Calculated properties

When InZrCu4 (F-43m) is calculated with r²SCAN (remark: without LO-TO splitting), the highest phonon wavenumber at q = 0 (without LO–TO splitting) is 300 cm⁻¹.

When orthorhombic Pt5Tl (#65) is calculated with PET-OMat-S (machine-learned potential) (remark: without LO-TO splitting), the highest phonon wavenumber at q = 0 (without LO–TO splitting) is 162 cm⁻¹.

We ran WC on cubic HfNbZn2 (#225) (remark: without LO-TO splitting) and found that its highest phonon wavenumber at q = 0 (without LO–TO splitting) is 209 cm⁻¹.

When trigonal InGa5P3Sb3 (#156) (-3% (11-20) biaxial strain, out-of-plane dimension fixed) is calculated with PET-MAD-S 1.6 (machine-learned potential) (remark: without LO-TO splitting), the highest phonon wavenumber at q = 0 (without LO–TO splitting) is 392 cm⁻¹.

We ran r²SCAN on orthorhombic CoRh2Zn (#65) (fixed IrRh2Zn cell) (remark: doubtful; without LO-TO splitting) and found that its highest phonon wavenumber at q = 0 (without LO–TO splitting) is 236 cm⁻¹.

When rhombohedral MgPb4S5 (#160) is calculated with r²SCAN (remark: without LO-TO splitting), the highest phonon wavenumber at q = 0 (without LO–TO splitting) is 361 cm⁻¹.

When rhombohedral ordered Mg0.2Cd0.8S0.2Se0.8 (#160) (fixed MgZn4SSe4 cell) is calculated with PET-OMAD-S (machine-learned potential) (remark: without LO-TO splitting), the highest phonon wavenumber at q = 0 (without LO–TO splitting) is 385 cm⁻¹.

We ran MACE-MPA-0 (machine-learned potential) on tetragonal CsSr2SbO (#123) (remark: without LO-TO splitting) and found that its highest phonon wavenumber at q = 0 (without LO–TO splitting) is 292 cm⁻¹.

We ran GGA-PBEsol on monoclinic AgCNS (pressure: 16 GPa) (remark: without LO-TO splitting) and found that its highest phonon wavenumber at q = 0 (without LO–TO splitting) is 2178 cm⁻¹. When AgCNS (C2/c) at ambient pressure is measured, the highest zone-centre phonon is 2150 cm⁻¹ (powder, Raman).

When tetragonal RuAl2 (#139) is calculated with r²SCAN (remark: without LO-TO splitting), the highest phonon wavenumber at q = 0 (without LO–TO splitting) is 457 cm⁻¹.

When rhombohedral ordered Ba0.5Ca0.5Te (#160) is calculated with r²SCAN (remark: without LO-TO splitting), the highest phonon wavenumber at q = 0 (without LO–TO splitting) is 194 cm⁻¹.

When SnTiO3 (P21/m) is calculated with r²SCAN (remark: without LO-TO splitting), the highest phonon wavenumber at q = 0 (without LO–TO splitting) is 797 cm⁻¹. As measured, SnTiO3 (R-3) has a highest zone-centre phonon of 706 cm⁻¹ (powder, 300 K, Raman).

We ran HSE on tetragonal LuCoIrGe2 (#119) (-1.5% biaxial strain parallel to (001)) (remark: without LO-TO splitting) and found that its highest phonon wavenumber at q = 0 (without LO–TO splitting) is 307 cm⁻¹.

When Co2NiGe2 (R3m) (+1.6% uniaxial strain along [11-20], other dimensions held) is calculated with GGA-PBEsol (remark: without LO-TO splitting), the highest phonon wavenumber at q = 0 (without LO–TO splitting) is 274 cm⁻¹.

We ran MACE-MPA-0 (machine-learned potential) on trigonal KCaBiI6 (#149) (remark: without LO-TO splitting) and found that its highest phonon wavenumber at q = 0 (without LO–TO splitting) is 166 cm⁻¹.

We ran r²SCAN on tetragonal LaNb2Ru3 (#123) (remark: without LO-TO splitting) and found that its highest phonon wavenumber at q = 0 (without LO–TO splitting) is 267 cm⁻¹.

We ran GGA-PBEsol on orthorhombic SrPbO2 (#59) (fixed SrSnO2 cell) (remark: without LO-TO splitting) and found that its highest phonon wavenumber at q = 0 (without LO–TO splitting) is 609 cm⁻¹.

When Tl4GeBi2S (I-42m) is calculated with r²SCAN (remark: without LO-TO splitting), the highest phonon wavenumber at q = 0 (without LO–TO splitting) is 172 cm⁻¹.

When tetragonal CHN (pressure: 6 GPa) is calculated with PET-OMAD-S+D3(BJ) (machine-learned potential) (remark: without LO-TO splitting), the highest phonon wavenumber at q = 0 (without LO–TO splitting) is 3023 cm⁻¹.

We ran GGA-PBEsol on trigonal Lu3AsS2 (#164) (remark: without LO-TO splitting) and found that its highest phonon wavenumber at q = 0 (without LO–TO splitting) is 296 cm⁻¹.

We ran DFT-LDA on tetragonal Ti2Ag (#139) (uniaxial strain ∥ [100]: -2%) (remark: without LO-TO splitting) and found that its highest phonon wavenumber at q = 0 (without LO–TO splitting) is 292 cm⁻¹.

We ran HISS on tetragonal Ti2PdPtZn2In2 (#115) (remark: without LO-TO splitting) and found that its highest phonon wavenumber at q = 0 (without LO–TO splitting) is 248 cm⁻¹.

We ran r²SCAN on monoclinic SrAl4O7 (#15) (-1% biaxial strain parallel to (001)) (remark: without LO-TO splitting) and found that its highest phonon wavenumber at q = 0 (without LO–TO splitting) is 976 cm⁻¹.

We ran GGA-PBEsol on tetragonal NbAu3 (#129) (fixed VAu3 cell) (remark: without LO-TO splitting) and found that its highest phonon wavenumber at q = 0 (without LO–TO splitting) is 179 cm⁻¹.